- hexagonal Ag2Li (P-62m, No. 189): DFT (PBE) volume per atom 16.7 Å3/atom
- tetragonal MnSe (I-4m2, No. 119), +2% biaxial strain in (110), no Poisson relaxation: DFT-LDA calculated energy gap 0.55 eV; vs measured: unstrained MnSe (NaCl type, Fm-3m): band gap 2.5 eV
- rhombohedral ordered LiTa0.5Nb0.5O3 (R3, No. 146), -2.25% [0001] uniaxial strain: DFT (PBEsol) volume per atom 10.4 Å3/atom
- tetragonal Zr2HfBa3O9 (P4/mmm, No. 123), at 3 gigapascals: DFT (PBEsol) volume per atom 14.3 Å3/atom
- trigonal Ge2AsScO5 (P3m1, No. 156), fixed Ge2SbScO5 cell: rev-vdW-DF2 density of states within about 0.2 eV of the Fermi energy 0.288 states/eV per atom
- simple cubic Bi: r²SCAN+D3(BJ) density of states within about 0.2 eV of the Fermi energy 0.539 states/eV per atom
- tetragonal Ti2BiNaO6 (P4mm, No. 99): MACE-MPA-0+D3(BJ) (machine-learned potential) (remark: doubtful: it relaxed to a cell whose proportions differ from the given one's by over 8%) volume per atom 12.4 Å3/atom
- tetragonal MgAlCH (P4/mmm, No. 123), +1.5% [110] uniaxial strain, lateral dimensions fixed: SevenNet-0 (machine-learned potential) (remark: doubtful: it relaxed to a cell whose proportions differ from the given one's by over 8%) ΔE vs. the undeformed cell 2.268 meV atom⁻¹, axial stress under uniaxial loading (tensile positive) 4.906 GPa
- rhombohedral ordered In0.5Al0.5P0.5As0.5 (R3m, No. 160), (0001) plane strained biaxially by +2%: DFT (PBEsol) lowest optical-branch frequency at the BZ center (negative for an imaginary mode) 68.25 cm⁻¹
- orthorhombic MoNbC2 (Pmm2, No. 25), (001) plane strained biaxially by -0.5%: r2SCAN meta-GGA volume per atom 10.9 Å3/atom
- Cu3Au-type Ir3Pa, (001) plane strained biaxially by -1.2%: r2SCAN meta-GGA volume per atom 16.5 Å3/atom; vs measured: unstrained Ir3Pa (Pm-3m): volume 16.57 Å³/atom (diffraction)
- rhombohedral ordered ScGa0.5Al0.5Se3 (R3, No. 146): MACE-MPA-0 (machine-learned potential) (remark: without LO-TO splitting) maximum zone-center phonon frequency (no LO-TO splitting) 281 cm⁻¹
- cubic ZnCo3C (Pm-3m, No. 221): DFT (PBE) bulk modulus K 221 GPa
- LiH2N (P42/ncm): HSEsol calculated smallest direct gap 4.854 eV
- hexagonal Ru3LaGeSi (P63/mmc, No. 194): r2SCAN meta-GGA density of states within about 0.4 eV of the Fermi energy 0.804 states/eV per atom
- tetragonal MnCuSb (I-4m2, No. 119), +2% [001] uniaxial strain: DFT (PBEsol) average transverse strain -0.710 %
- rhombohedral ordered CoGe0.25Si0.75 (R3, No. 146): r2SCAN meta-GGA enthalpy of formation -0.36 eV atom⁻¹
- tetragonal ordered Hf0.5Ti0.5N (P4/mmm, No. 123): PW91 density of states within about 0.2 eV of the Fermi energy 0.406 states/eV per atom, mean Fermi velocity ⟨v_F⟩ 7.370 10⁵ m/s
- Pb5STe4 (I4/mmm): GFN1-xTB (tight binding) lowest optical-branch frequency at the BZ center (negative for an imaginary mode) -182.2 cm⁻¹
- trigonal WSiC2 (P3m1, No. 156), sheared by +4.5% between the [1-100] and [0001] axes: PBE+SOC density of states within about 0.2 eV of the Fermi energy 0.317 states/eV per atom
- monoclinic ordered In0.5Al0.5P0.25As0.75 (Cm, No. 8), -0.8% [010] uniaxial strain: DFT (PBEsol) calculated smallest direct gap 0.787 eV
- rhombohedral BiSbTe3 (R3m, No. 160), (0001) plane strained biaxially by -1.5%: PBE+D3(BJ) volume per atom 32.1 Å3/atom
- trigonal AlIn2Sc3N6 (P3m1, No. 156): HSEsol calculated smallest direct gap 2.327 eV
- rutile GeO2: r2SCAN meta-GGA volume per atom 9.3 Å3/atom; vs measured: volume 9.22 Å³/atom (diffraction)
- marcasite-type RuAs2: WC calculated smallest direct gap 0.755 eV
- tetragonal Nb2HfBa3O9 (P4/mmm, No. 123): MACE-MPA-0 (machine-learned potential) (remark: without LO-TO splitting) maximum zone-center phonon frequency (no LO-TO splitting) 645 cm⁻¹
- MnFeP2 (Pmn21), +2.25% shear strain between [001] and [100]: DFT (PBEsol) average nearest-neighbor distance 2.222 Å, shortest Mn nearest-neighbour distance 2.221 Å, distance from manganese to the furthest atom in its first coordination sphere 2.317 Å
- monoclinic ordered In3.5Al0.5N3Sb (Pm, No. 6): DFT (PBEsol) enthalpy of formation 0.03 eV atom⁻¹
- BiSbSe3, sheet, +2% uniaxial strain along a shortest lattice vector: DFT (PBE) ΔE vs. the undeformed cell 2.171 meV atom⁻¹, uniaxial membrane stress (negative in compression) 1.191 N/m
- monoclinic NiRuGeSi (P21/m, No. 11): PET-OMat-S (machine-learned potential) lowest optical-branch frequency at the BZ center (negative for an imaginary mode) 103.4 cm⁻¹
- Si3C2Ge (P3m1), at 1 GPa: GFN1-xTB (tight binding) density of states within about 0.4 eV of the Fermi energy 0.280 states/eV per atom
- monoclinic NbInBa4O8 (C2/m, No. 12): DFT (PBE) volume per atom 17.0 Å3/atom